Formula; Space group; System; experiment; Theory; Result
Nb2LiRbSe4; P-3m1, #164; -; -; HSE06 with spin-orbit coupling where it matters, at 300 K; conduction-band DOS effective mass from HSE06 5.26 m_0
Mn7Co3O11; P21, #4; -; -; r2SCAN+U; atomic volume 12.1 A^3/atom
SnMgCs2Te4; I-42m, #121; -; -; DFT-HSE06; "theoretical minimum direct energy gap 2.20 eV; theoretical band gap with SOC 1.55 eV"
BeZnSeS; R3m, #160; temperature: 300; -; r2SCAN+rVV10; "max. principal κ_L (300 K, BTE, r2SCAN) 32.34 W/(m·K); mean κ_lat at room temperature with no phonon–isotope scattering (r2SCAN phonon BTE) 33.78 W/(m·K); four-phonon scattering fraction for heat-carrying modes at room temperature from the Boltzmann transport equation with r2SCAN 8.9 %; phonon mean free path at which the normalized cumulative κ_L reaches 0.5 (BTE with r2SCAN, T = 300 K) 216.1 nm; κ_lat along the a axis at room temperature from the phonon Boltzmann equation in r2SCAN 32.34 W/(m·K); κ_lat,b (300 K, BTE, r2SCAN) 32.34 W/(m·K)"
Gd2Ge2O7; P1; -; -; DFT-HSE06; "theoretical minimum direct energy gap 5.21 eV; theoretical band gap with SOC 5.21 eV"
Ga2Ti6O; Fm-3m, #225; -; -; DFT-r2SCAN; "max. principal κ_L (300 K, BTE, r2SCAN) 12.88 W/(m·K); fraction of bulk lattice thermal conductivity retained at a grain size of 50 nm at room temperature (r2SCAN) 61 %"
MnTa2B2; P4/mbm, #127; -; -; DFT-r2SCAN; "G 205 GPa; E-modulus 485 GPa"
NbTi2CN2; P63mc, #186; -; -; DFT-r2SCAN; "logarithmic average phonon frequency ω_log in r2SCAN 32.5 meV; London magnetic penetration depth of the defect-free crystal from r2SCAN 78 nm; intrinsic coherence length ξ_0 from r²SCAN 14 nm; r2SCAN superconducting gap anisotropy on the Fermi surface 41 %; λ⟨ω²⟩ (r2SCAN) 1446 meV²"
SnAl2ZnAs4; I-42m, #121; -; -; DFT-HSE06; "theoretical minimum direct energy gap 1.62 eV; theoretical band gap with SOC 1.51 eV"
vanadium dioxide; I-4m2, #119; -; -; DFT-r2SCAN; "maximum local magnetic moment 0.76 μB; saturation magnetization 0.00 T; absolute spin polarisation at the Fermi level 0.00 %; energetic preference for ferromagnetism over the lowest-lying alternative ordering -15 meV per magnetic atom"
Nb2CaCN2; P-3m1, #164; -; -; isotropic Eliashberg theory in r2SCAN; superconducting critical temperature T_c from the isotropic Eliashberg equations 9.8 K
Pt2PdZr; P4/mmm, #123; -; -; DFT-r2SCAN; "calculated density 15.05 g/cm^3; signed distance to the hull of all other phases (positive above) -2 meV atom⁻¹; D(E_F) 0.13 per eV per atom"
Zn3Li; R32, #155; -; -; DFT-r2SCAN; r2SCAN resistivity of a square wire of width 8 nm at room temperature 17.4 μΩ-cm
SrBa2TeO6; R-3, #148; -; -; DFT-HSE06; heat of formation -2.37 eV/atom
As2SeS2; P21/c, #14; -; As2SeS2 (amorphous): optical gap = 2.1 eV; DD-r2SCANH with spin-orbit coupling; theoretical band gap E_g 2.65 eV
SnCs4O4; P21/c, #14; -; volume = 25.88 Å³/atom (diffraction); DFT-r2SCAN; atomic volume 26.1 A^3/atom